Within DFT-r2SCAN, orthorhombic Pb6CdTeO10(110) (space group C2221, No. 20) (outermost layer Pb, subsurface a half-occupied layer of Pb2O2 and O, from the bulk band edges) is found to have an ionization potential of 5.24 eV.
Within DFT-HSE06, rhombohedral Li7NbO6(0001) (space group R3, No. 146) (outermost layer 3 Li, subsurface 3 O and Li, from the bulk band edges) is found to have an ionization potential of 5.17 eV.
tetragonal NaLi3(NH2)4(001) (space group I-4, No. 82) (outermost layer a half-occupied layer of Na, subsurface 2 H, from the bulk band edges) was studied in DFT-HSE06, where its ionization potential equals 4.89 eV.
Within r²SCAN+rVV10, tetragonal MgMnGa4Se8(102) (space group P-4, No. 81) (outermost layer MnGa2Se3, subsurface Se, from the bulk band edges) is found to have an ionization potential of 6.30 eV.
Within DFT-HSE06, monoclinic LiSr2Al(CN2)4(110) (space group C2/c, No. 15) (outermost layer N, subsurface LiSrC, from the bulk band edges) is found to have an ionization potential of 5.63 eV.
Within DFT-r2SCAN, hexagonal BaSn3O4(21-30) (space group P-62c, No. 190) (outermost layer Sn (out of Sn2O2), subsurface Sn and BaO, from the bulk band edges) is found to have an ionization potential of 4.38 eV.
triclinic C18H12F4MnN2O6(10-1) (space group P-1, No. 2) (outermost layer H, subsurface CN (out of CNF), CH (out of CH2O2F), CH, C, C (out of CH) and 2 H, from the bulk band edges) was studied in DFT-HSE06, where its ionization potential equals 6.03 eV.
orthorhombic Bi2TeO6(001) (space group Cmce, No. 64) (outermost layer a half-occupied layer of O, subsurface O, from the bulk band edges) was studied in DFT-r2SCAN, where its ionization potential equals 7.24 eV.
rhombohedral InGaAsP(11-20) (space group R3m, No. 160) (outermost layer InGaAsP, subsurface InGaAsP, from the bulk band edges) was studied in DFT-HSE06, where its ionization potential equals 5.03 eV.
Within DFT-r2SCAN, the (0001) surface of CaSnO3 (space group R-3) (ending in Ca over 3 O, from the bulk band edges) is found to have an ionization potential of 4.45 eV. In experiments on CaSnO3 (Pnma), the ionisation energy is 8.305 eV (film, 12 nm, in situ UPS).
Within DFT-HSE06, the (001) surface of Hf7TiO16 (space group P-1) (ending in 2 O over 2 Hf, 2 O, 2 O, 2 Hf and 2 O, from the bulk band edges) is found to have an ionization potential of 7.49 eV.
The (101) surface of BaBAsS4 (space group Pnma) (ending in S over 2 S, from the bulk band edges) was studied in r²SCAN+rVV10, where its ionization potential equals 6.08 eV.
Within DFT-r2SCAN, monoclinic Cd2Si2As3P(100) (space group C2, No. 5) (outermost layer a half-occupied layer of As, subsurface CdSi, from the bulk band edges) is found to have an ionization potential of 5.43 eV.
monoclinic HfZrS6(001) (space group Pm, No. 6) (outermost layer 2 S, subsurface Hf, from the bulk band edges) was studied in r²SCAN+rVV10, where its ionization potential equals 6.40 eV.
Within DFT-HSE06, orthorhombic Na5MnO4(100) (space group Pmn21, No. 31) (outermost layer Na, subsurface Na and O, from the bulk band edges) is found to have an ionization potential of 3.97 eV.
tetragonal NdHO(111) (space group P4/nmm, No. 129) (outermost layer H2O2, subsurface 4 Nd, from the bulk band edges) was studied in DFT-HSE06 (remark: 4f levels left out), where its ionization potential equals 4.57 eV.